First-principles data

InAsS (space group P21/m), Ge dopant on an In site, substitution level 1/8 by vdW-DF-cx (remark: doubtful: it includes the strain energy of another functional's geometry) → energy of substitution 0.9 eV
CaZn3Ge2 (space group C2/m) by DFT (r2SCAN) → a-axis length 16.02 Å, unit cell dimension b 4.072 Å, lattice parameter c 7.572 Å, crystallographic density D_x 5.663 g/cm^3, avg. NN distance r_NN 2.603 Å, conventional unit-cell parameter β 115.1 °
V2Pd3 (space group I4/mmm) by DFT (LDA) → average DOS within approximately ±0.2 eV of the Fermi level 0.985 states/eV per atom
SrBeSbH (space group P3m1) by DFT (r2SCAN) → m_e* 0.48 m_e
Ni3Cu (space group Imm2), (100) surface, 4.9 Å film by hybrid DFT (HSE06) → magnetic moment per atom 0.6 Bohr magnetons per atom
1T''-NbTe2, Na dopant on a Nb site (site 2 of 2), substitution level 1/9 by hybrid DFT (HSE06) → energy of substitution 2.1 eV
Bi2S2Se (space group R-3m), two-dimensional crystal, 2 layers thick by HSE06+D3 → calculated lowest direct band-gap energy E_dir 1.621 eV
Co3PdNi6 (space group P21/m) by DFT (PBEsol) → bulk modulus B_0 229 GPa
AgCu2Al4 (space group R-3m) by hybrid DFT (HSE06) → average DOS within approximately ±0.2 eV of the Fermi level 0.236 states/eV per atom
NaLuS2 (space group R-3m) by WC → calculated E_gap 2.1 eV
MnGaAl2 (space group I4/mmm), (100) surface, 3.7 Å film by PBEsol+SOC (remark: doubtful: it includes the strain energy of another functional's geometry) → surface energy per unit area 1.5 J/m²
Zr3Mo3N4 (space group R32), Hf substituting for Zr, 1 in 12 by hybrid DFT (HSE06) → average DOS within approximately ±0.4 eV of the Fermi level 0.371 states/eV per atom
CoPt2Al (space group P4/mmm) by DFT (PBEsol) → a-axis length 3.851 Å, lattice parameter c 3.632 Å
Na2Mn3Cl8 (space group R-3m), F substituting for Cl (3-fold site), 1 in 16 by PBEsol+DMFT → maximum PM-phase persistent d-shell moment 4.877 μB, maximum equal-time d-shell moment 4.889 μB
(1 1 0)-oriented NbRu2Fe surface (space group P4/mmm), film thickness 8.8 Å by LDA (VWN) (remark: doubtful: it includes the strain energy of another functional's geometry) → surface energy per unit area 2.6 J/m²
LiSrCuF6 (space group P312), Br dopant on a F site, substitution level 1/18 by WC → calculated largest spacing between adjacent energy levels near the Fermi level 4.719 eV, calculated ε(lowest unoccupied) − ε(highest occupied) 0.528 eV
Zr3Ni4SiGe3 (space group Imm2) by DFT (PBEsol) → average DOS within approximately ±0.4 eV of the Fermi level 0.450 states/eV per atom, formation energy referenced to the Immm phases of Zr3Ni4Ge4 and Zr3Ni4Si4 12.81 meV/atom
TaW2Mo3 (space group P4/mmm), neutral W monovacancy, 24-atom cell, chemical potentials of the pure elements by DFT (r2SCAN) (remark: doubtful) → E_f 4.2 eV
ZrNbSe4 (space group P2/m) by rVV10 (remark: without LO-TO splitting) → ω_max(Γ) 262 cm⁻¹
Pt3Ga, thin film exposing the (101) face, around 9 angstroms thick, outermost platinum swapped out for nickel by DFT (PBEsol) → avg. NN distance r_NN 2.554 Å, thickness d from the bottommost to the topmost atom 6.615 Å, shortest interatomic distance between a substituted site and the remainder of the film 2.546 Å
TiRu6Si5 (space group C2/m), neutral Ru monovacancy (next to 6 Ru, 7 Si and 1 Ti), supercell of 36 atoms by DFT (r2SCAN) → avg. 1NN radial relaxation around the defect (+ outward, − inward) -0.063 Å, largest displacement magnitude among host-lattice atoms 0.148 Å
MgV2Rh3 (space group P4/mmm) by hybrid DFT (HSE06) → calculated E_gap 0.0 eV
SrMgRh4 (space group F-43m), neutral Sr monovacancy, supercell of 24 atoms by hybrid DFT (HSE06) → average DOS within approximately ±0.4 eV of the Fermi level 0.478 states/eV per atom
Li2VGeO5 (space group P4/nmm) by DFT (r2SCAN) → maximum local spin moment 0.776 μB
MnCo2Pt5 (space group Fmm2) by PBEsol+DMFT → maximum PM-phase persistent d-shell moment 3.966 μB, maximum equal-time d-shell moment 4.072 μB
(11-20)-oriented Li2UN2 surface (space group P-3m1), film thickness 3.4 Å by DFT (r2SCAN) (remark: doubtful: it includes the strain energy of another functional's geometry) → surface energy per unit area 1.0 J/m²
(10-10)-oriented Au5Cu surface (space group P-62m), film thickness 8.5 Å by hybrid DFT (HSE06) → calculated E_gap 0.0 eV
Mg3Cd4S6Se (space group Cm), Au dopant on a Cd site (site 1 of 4), substitution level 1/8 by hybrid DFT (HSE06) → energy of substitution 2.6 eV
(0 0 1)-oriented NaRuBi2O6 surface (space group P21/c), film thickness 4.0 Å by HISS (remark: not the ground state) → magnetic moment per atom 0.3 Bohr magnetons per atom
CoPdNi (space group C2/m), (100) surface, 10.6 Å film by DFT (PBEsol) → magnetic moment per atom 1.0 Bohr magnetons per atom
(10-10)-oriented CoAl6Ge2 surface (space group P-62m), film thickness 5.7 Å by DFT (r2SCAN) → calculated E_gap 0.0 eV
stannite Cu2CdGeS4 by PET-OMat-S+D3(BJ) (machine-learned potential) → V/N 19 Å^3/atom [observed: Cu2CdGeS4 (Pmn21): volume 19.85 Å³/atom (diffraction)]